Cs2AgBiBr6 in Fm-3m, -2.25% uniaxial strain along [111]
functional: GLLB-SC
hole mass (harmonic mean over directions): 0.395 m_e

KInP2O7 in C2
functional: MACE-MPA-0 (machine-learned potential)
bulk modulus: 26 GPa

Sc3AlN4 in R-3m, +1% uniaxial strain along [11-20]
functional: PET-OMAD-S (machine-learned potential)
energy relative to the unstrained cell: 1.215 meV/atom
uniaxial stress, positive in tension: 3.699 GPa

PbCl2, sheet, +4.5% biaxial strain in its plane
functional: PBEsol
calculated band gap: 2.85 eV

ordered Zr0.5Ti0.5N in P4/mmm
functional: RPBE
remark: doubtful: it includes the strain energy of another functional's geometry
energy of formation: -1.49 eV/atom

CoFe2Ni in Pmm2, at the lattice parameters of CoPd2Ni
functional: r2SCAN
density of states within about 0.2 eV of the Fermi level: 0.938 states/eV per atom
spin polarisation near the Fermi level: -70.44 %
largest spin moment on one atom: 3.091 μB

InN in P6_3/mmc
functional: PBEsol
volume: 13.0 Å³/atom
observed: InN (P63mc): volume = 15.39 Å³/atom (diffraction)

PdNi2 in I4/mmm
functional: PBEsol
Drude plasma energy (along c): 6.200 eV
resistivity times mean free path, ρλ (mean over directions): 4.826 10⁻¹⁶ Ω m²
resistivity times mean free path, ρλ (in the basal plane): 4.553 10⁻¹⁶ Ω m²
resistivity times mean free path, ρλ (along c): 5.486 10⁻¹⁶ Ω m²

AlInGa6As8 in I-42m, -1% uniaxial strain along [100]
functional: LDA
calculated smallest direct gap: 0.504 eV

Hf2TiSe6, two-dimensional (2D) nanosheet, -1% in-plane uniaxial strain perpendicular to the shortest lattice vector
functional: PBE
remark: doubtful
density of states within about 0.2 eV of the Fermi level: 0.126 states/eV per atom

ordered MnSe0.5Te0.5 in P-6m2
functional: SCAN
net moment: 0.00 μB/atom

aragonite-type PbCO3, at the lattice parameters of CaCO3
functional: LDA
calculated band gap: 2.64 eV
observed: unstrained PbCO3 (Pnma): band gap = 4.4 eV

Mn2Au in Cmcm
functional: PBEsol
volume: 14.3 Å³/atom
observed: Mn2Au (I4/mmm): volume = 15.76 Å³/atom (diffraction)

Ge2SnSiO8 in P1
functional: PBEsol
volume: 17.1 Å³/atom

Co4Ag5Sn3 in P3m1
functional: PBE
net moment: 0.39 μB/atom

ordered In0.5GaAl0.5O3 in Cm, -1.5% (010) biaxial strain
functional: PBEsol
longest distance from O to its first shell of neighbours: 2.143 Å
strain normal to the (010) plane: 0.957 %

MgZnO2 in R3m, +1% biaxial strain in the (0001) plane
functional: PBE
volume: 12.4 Å³/atom

wurtzite MgSe in P63mc
functional: PBE
remark: without LO-TO splitting
top optical phonon: 283 cm-1

Mg2HgPAs in P3m1
functional: PBE
remark: without LO-TO splitting
top optical phonon: 272 cm-1

stishovite (SiO2), uniaxially strained by -1.2% along [110]
functional: r2SCAN
volume: 7.7 Å³/atom
observed: unstrained SiO2 (P42/mnm): volume = 7.76 Å³/atom (diffraction)

Cs2AgAuI3Cl3 in Fmm2
functional: PBE
lattice constant a: 11.29 Å
lattice constant b: 12.54 Å
lattice constant c: 11.17 Å
density: 4.446 g/cm³
mean distance to the nearest neighbour: 2.804 Å

L21 Ru2FeSi
functional: PBE
volume: 12.9 Å³/atom

ordered Ta1.5Nb0.5S5 in P4mm
functional: PBE
density of states within about 0.4 eV of the Fermi level: 0.443 states/eV per atom

BaEu2MoO6 in Fm-3m
functional: PBE+U
lattice constant a: 8.800 Å

beta-Si3N4, -1.2% (0001) biaxial strain
functional: non-SCC DFTB (tight binding)
remark: without LO-TO splitting
top optical phonon: 1195 cm-1
observed: unstrained Si3N4 (P63/m): highest zone-centre phonon = 1047 cm⁻¹ (Raman)

ordered Cd0.5Hg0.5Cl2 in C2/m
functional: PBE+D3(BJ)
lowest optical phonon at the zone centre (negative if imaginary): 32.28 cm⁻¹
mean electronic relative permittivity: 3.846
long-wavelength refractive index (mean over directions): 1.961

Hf2SnO6 in P-3m1, external pressure of 7.5 GPa
functional: PBEsol
volume: 10.4 Å³/atom

LiBi in P4/mmm
functional: vdW-DF
density of states within about 0.2 eV of the Fermi level: 0.364 states/eV per atom
mean Fermi velocity: 11.87 10⁵ m/s
shear modulus (Hill average): 9.94 GPa
Young's modulus (Hill average): 26.92 GPa
elastic constant C11: 66.98 GPa
elastic constant C12: 18.44 GPa

rutile VO2 in P4_2/mnm
functional: PBE+D2
remark: doubtful: it includes the strain energy of another functional's geometry
energy relative to the I4/m structure: -74.66 meV/atom

Sn5Ge4Pb in R3m
functional: PBE
density of states within about 0.2 eV of the Fermi level: 0.144 states/eV per atom

FeI2, two-dimensional (2D) nanosheet
functional: PBE
density of states within about 0.2 eV of the Fermi level: 1.089 states/eV per atom
spin polarisation near the Fermi level: -99.97 %
largest spin moment on one atom: 3.455 μB

RbCuCoF5 in Imma
functional: PBE+U
lattice constant a: 6.330 Å
lattice constant b: 7.498 Å
lattice constant c: 10.51 Å